{"compound": "TiSn3O8", "space_group": "P3m1", "method": "hybrid DFT (HSE06)", "calculated band gap [eV]": 4.16}
{"compound": "WSTe", "space_group": "R3m", "system": "sheet, 2 layers", "method": "vdW-DF", "remark": "doubtful", "ionization potential [eV]": 3.19}
{"compound": "BiSeCl", "space_group": "Pnma", "system": "(001) facet, 15.6 Å thick film", "method": "DFT-PBE", "calculated smallest direct gap [eV]": 1.726}
{"compound": "ordered Cd0.5Zn0.5Te", "space_group": "R3m", "system": "(11-20) facet, 4.5 Å thick film", "method": "PW91", "electron affinity [eV]": 3.22}
{"compound": "L10 FeNi", "space_group": "P4/mmm", "method": "DFT-PBEsol", "volume [Å³ per atom]": 10.8, "experiment": "volume 11.49 Å³/atom (diffraction)"}
{"compound": "BN", "space_group": "P-6m2", "system": "freestanding sheet, number of layers: 3", "method": "rev-vdW-DF2", "electron affinity [eV]": 1.57, "experiment": "BN (cubic, F-43m): electron affinity -0.3 eV"}
{"compound": "rutile HfO2", "system": "(100) facet, 4.8 Å thick film", "method": "DFT (LDA)", "electron affinity [eV]": 3.73, "experiment": "HfO2 (phase not stated): electron affinity 2.5 eV"}
{"compound": "TiMo5", "space_group": "P2/m", "system": "(100) facet, 8.3 Å thick film", "method": "WC", "remark": "doubtful: it includes the strain energy of another functional's geometry", "surface energy [J/m²]": 3.60}
{"compound": "ordered AlP0.6As0.4", "space_group": "Imm2", "system": "(100) facet, 3.9 Å thick film", "method": "PBE+D3(BJ)", "remark": "doubtful: it includes the strain energy of another functional's geometry", "surface energy [J/m²]": 0.93}
{"compound": "Cu6SeS5", "space_group": "P3m1", "system": "neutral S vacancy (site 1 of 5), 36-atom cell, from the pure elements", "method": "DFT-PBE", "defect formation energy [eV]": 1.35}
{"compound": "Si6Sn5Ge", "space_group": "Cm", "method": "GFN1-xTB (tight binding)", "longitudinal speed of sound in a polycrystal [km/s]": 4.897, "transverse speed of sound in a polycrystal [km/s]": 2.407, "elastic Debye temperature [K]": 270.7}
{"compound": "A-type Lu2O3", "space_group": "P-3m1", "system": "(0001) surface, 5.8 Å film", "method": "PBE+D3(BJ)", "remark": "doubtful: it includes the strain energy of another functional's geometry", "surface energy [J/m²]": 1.02}
{"compound": "IrNi2Cu", "space_group": "Pmmm", "system": "(110) facet, 6.3 Å thick film", "method": "DFT-PBEsol", "mean distance to the nearest neighbour [Å]": 2.492, "distance between the film's outermost nuclei [Å]": 4.293, "shortest distance between two atoms [Å]": 2.455}
{"compound": "rhombohedral Sb2Se3", "method": "PBE+D3(BJ)", "lattice constant a [Å]": 4.019, "lattice constant c [Å]": 28.02, "density [g/cm³]": 6.106, "mean distance to the nearest neighbour [Å]": 2.833, "mean spacing of the layers [Å]": 9.339, "experiment": "Sb2Se3 (R-3m): a = 4.02 Å (film, 15 nm, RHEED); Sb2Se3 (orthorhombic, Pnma): density 5.81 g/cm³ (298 K)"}
{"compound": "orthorhombic ZnAs", "system": "(010) facet, 3.7 Å thick film", "method": "vdW-DF2", "electron affinity [eV]": 3.73}
{"compound": "ordered Sn0.125Ge0.875", "space_group": "R3m", "method": "DFT (r2SCAN)", "density of states within about 0.4 eV of the Fermi level [states/eV per atom]": 0.045}
{"compound": "ordered Ba0.5Sr0.5Cd2P2", "space_group": "C2/m", "method": "DFT (r2SCAN)", "lattice constant a [Å]": 16.74, "lattice constant b [Å]": 4.394, "lattice constant c [Å]": 7.603}
{"compound": "ordered NbS0.75SeTe0.25", "space_group": "Cm", "method": "r2SCAN+D3(BJ)", "density of states within about 0.4 eV of the Fermi level [states/eV per atom]": 0.646}
{"compound": "Sn3Se5S", "system": "freestanding sheet", "method": "DFT-PBEsol", "mean distance to the nearest neighbour [Å]": 2.653, "height between the outermost atoms [Å]": 3.191, "lattice constant a [Å]": 6.542, "mean distance from Se to its 3 nearest neighbours [Å]": 2.706, "mean distance from S to its 3 nearest neighbours [Å]": 2.592}
{"compound": "PbGeSSe", "space_group": "Pmn21", "system": "(100) facet, 6.1 Å thick film", "method": "revTPSS", "ionization potential [eV]": 4.41}
{"compound": "AsP", "space_group": "R3m", "system": "(11-20) surface, 12.7 Å film", "method": "DFT-PBEsol", "mean distance to the nearest neighbour [Å]": 2.332, "distance between the film's outermost nuclei [Å]": 10.76, "shortest distance between two atoms [Å]": 2.267}
{"compound": "Pt3Pd2Ni3Si4", "space_group": "Pm", "method": "DFT (r2SCAN)", "calculated band gap [eV]": 0.00}
{"compound": "Ag2In5", "space_group": "C2/m", "system": "(001) surface, 14.2 Å film", "method": "DFT (r2SCAN)", "remark": "doubtful: it includes the strain energy of another functional's geometry", "surface energy [J/m²]": 0.42}
{"compound": "FePd", "space_group": "R-3m", "system": "(11-20) facet, 8.0 Å thick film", "method": "DFT-PBEsol", "density of states within about 0.2 eV of the Fermi level [states/eV per atom]": 0.844, "spin polarisation near the Fermi level [%]": -67.03, "largest spin moment on one atom [μB]": 3.040}